Experimentally, CuI (F-43m) has a volume of 27.74 Å³/atom (diffraction). Within optB88-vdW, anti-litharge CuI is found to have a volume of 27 Å³/atom.

CsCl-type AuLi in Pm-3m, No. 221 was studied in PET-OMat-S (machine-learned potential) (remark: without LO-TO splitting), where its top optical phonon equals 321 cm-1.

Within WC, BaS2 in C2/c is found to have a shear modulus (Hill average) of 13.74 GPa, a Young's modulus (Hill average) of 37.09 GPa, a Poisson's ratio (Hill average) of 0.350, a longitudinal speed of sound in a polycrystal of 3.910 km/s, a transverse speed of sound in a polycrystal of 1.878 km/s and an elastic Debye temperature of 205.5 K.

Cd6STe5 in Cm, No. 8 was studied in DFT (PBE), where its density equals 5.405 g/cm³, its mean distance to the nearest neighbour equals 2.766 Å, its lattice constant a equals 17.03 Å, its lattice constant b equals 4.598 Å, its lattice constant c equals 10.96 Å and its β of the conventional cell equals 105.6 °.

Within PW91, the lead scandium hafnium oxide PbSc2HfO6 in P4/mmm, No. 123 is found to have a theoretical band gap of 0.9 eV.

B2 RuAl (+1% equibiaxial strain in (111)) was studied in CHGNet 0.3.0 (machine-learned potential), where its energy relative to the unstrained cell equals 1.670 meV/atom and its mean in-plane stress, positive in tension equals 2.055 GPa.

Experiment gives K2PdC2 (P-3m1) a = 5.076 Å (4 K, neutron powder diffraction). K2PdC2 in P-3m1 was studied in DFT (PBEsol), where its lattice constant a equals 5.062 Å, its lattice constant c equals 5.233 Å, its density equals 2.983 g/cm³ and its mean distance to the nearest neighbour equals 2.092 Å.

β-Sn3N4 was studied in SevenNet-l3i5+D3(BJ) (machine-learned potential), where its volume equals 17 Å³/atom.

Within PET-OMat-S (machine-learned potential), GaAlNAs in Pmm2, No. 25 is found to have a volume of 17 Å³/atom.

B2 NiAl in Pm-3m, No. 221 was studied in DFT (PBEsol) (remark: without LO-TO splitting), where its top optical phonon equals 304 cm-1.

Within DFT (LDA), orthorhombic NiGe in Pnma, No. 62 (uniaxial [100] strain of +2.4%) is found to have a theoretical band gap of 0.0 eV.

Within DFT (LDA), Se in Pbam, No. 55 (remark: doubtful) is found to have a density of states within about 0.2 eV of the Fermi level of 0.462 states/eV per atom and a mean Fermi velocity of 9.101 10⁵ m/s.

orthorhombic Ba2SmCu3O7 (-1% equibiaxial strain in (001)) was studied in DFT (PBEsol), where its longest distance from Sm to its first shell of neighbours equals 2.407 Å and its strain normal to the (001) plane equals 0.861 %.

Measurements on PbTiO3 (tetragonal perovskite, P4mm) find a bulk modulus of 82.4 GPa (powder, 298 K, Birch-Murnaghan fit, K0' fixed at 4, diamond-anvil X-ray diffraction). cubic PbTiO3 in Pm-3m was studied in PBE+U, where its bulk modulus equals 172 GPa.

Within DFT (r2SCAN), the Ag-Cu-Sn compound AgCuSn in I4/mmm, No. 139 (uniaxial [110] strain of -1%) is found to have a volume of 18 Å³/atom.

Sn2Ge2SSe3 in Pm, No. 6 (-1% equibiaxial strain in (001)) was studied in rev-vdW-DF2, where its volume equals 25 Å³/atom.

BaCaZr2O6 in Imm2 (-0.75% uniaxial strain along [100]) was studied in DFT (PBEsol), where its theoretical band gap equals 3.6 eV.

SnZn2PSb in P4mm, No. 99 was studied in DFT (PBE), where its density of states within about 0.2 eV of the Fermi level equals 0.330 states/eV per atom.

Within DFT (PBEsol), the tantalum niobium nitride TaNbN2 in P-6m2, No. 187 ((10-10) in-plane biaxial strain of +3.6%, no out-of-plane cell relaxation) is found to have a density of states within about 0.2 eV of the Fermi level of 0.200 states/eV per atom, a mean Fermi velocity of 3.912 10⁵ m/s, an energy relative to the unstrained cell of 63.16 meV/atom and a mean in-plane stress, positive in tension of 25.45 GPa.

Within DFT (PBE), K2MgGeO4 in F-43m, No. 216 is found to have an energy of formation of -1.9 eV/atom.

In4Ga3As3Sb4 in Cm (at 1.5 GPa) was studied in mBJ, where its theoretical band gap equals 0.6 eV.

GeSi2O6 in C2 (+2.4% uniaxial strain along [001], other dimensions held) was studied in DFT (LDA), where its mean electron mass equals 0.53 m_e.

GeSb2S2Te2 in R3m, No. 160 (+3% equibiaxial strain in (0001)) was studied in r2SCAN+rVV10, where its mean electron mass equals 0.32 m_e.

Within DFT (PBEsol), the tungsten molybdenum sulfide W2MoS9 in Cmmm, No. 65 is found to have a density of states within about 0.4 eV of the Fermi level of 0.593 states/eV per atom.

Within DFT (PBE), EuTa2O6 in P4/mmm (-1.6% biaxial strain in the (001) plane) is found to have a theoretical band gap of 0.0 eV.

SnSi3Ge4 in P3m1, No. 156 was studied in GFN1-xTB (tight binding), where its volume equals 24 Å³/atom.

Measurements on unstrained MgS (Fm-3m) find a volume of 17.61 Å³/atom (diffraction). rock-salt MgS in Fm-3m (+2.25% biaxial strain in the (111) plane) was studied in DFT (PBEsol), where its volume equals 18 Å³/atom.

Cu4In3Sn in Pmm2 (-2.4% uniaxial strain along [001]) was studied in DFT (r2SCAN), where its longest distance from Sn to its first shell of neighbours equals 2.811 Å and its mean transverse strain equals 1.017 %.

Within PET-OMat-S+D3(BJ) (machine-learned potential), the silver cobalt oxide AgCoO2 in R-3m, No. 166 (shear strain of +1.5% between the [0001] and [11-20] directions) (remark: without LO-TO splitting) is found to have a top optical phonon of 674 cm-1.

Within DFT (PBE), the strontium lead titanium oxide SrPbTi2O6 in P4/mmm, No. 123 (remark: doubtful) is found to have a hole mass (harmonic mean over directions) of 1.464 m_e.

When unstrained Nb3Pt (Pm-3n) is measured, the volume is 16.96 Å³/atom (diffraction). Within DFT (r2SCAN), A15 Nb3Pt (+1.5% equibiaxial strain in (111)) is found to have a volume of 17 Å³/atom.

LiZnPSe4 in I-4 (on the lattice of LiZnPS4) was studied in DFT (PBEsol), where its lowest optical phonon at the zone centre (negative if imaginary) equals 56.35 cm⁻¹.